formula, space group, case, method, remark, result, experiment
As₂₈MgSi₂₄, C2/m, -, r2SCAN+rVV10, -, E_form -0.08 eV/atom, -
Bi₂Pd, Pa3̄, nonmagnetic calculation, DFT (r2SCAN), -, bulk modulus B0 79 GPa, -
CdLiNaSe₄Si, Pc, -, hybrid DFT (HSE06), -, theoretical electronic band gap 2.66 eV, -
tetragonal Mo₂N(0 0 1) surface, -, -, DFT (r2SCAN), -, adsorption energy E_ads of F at the r2SCAN level -1.49 eV, -
AlNb₆Pb, P4/nmm, -, DFT (r2SCAN), -, mass per unit volume 8.46 g cm⁻³; E_coh 5.67 eV/atom; D(EF) 0.762 per eV per atom, -
Ga3AlO6, Pna21, -, hybrid DFT (HSE06), -, theoretical electronic band gap 4.78 eV, "Al0.5Ga1.5O3 (alloy, monoclinic beta, C2/m): band gap = 5.15 eV (film, XPS energy loss onset)"
Co₂CuNi₂, I4/mmm, -, DFT (r2SCAN), -, modulus of elasticity in shear 94 GPa; elastic modulus 244 GPa, -
LaNi₇Pt₂₄, Pm3̄m, -, DFT (r2SCAN), the magnetic order is undecided, magnetic moment per atom 0.28 Bohr magnetons per atom, -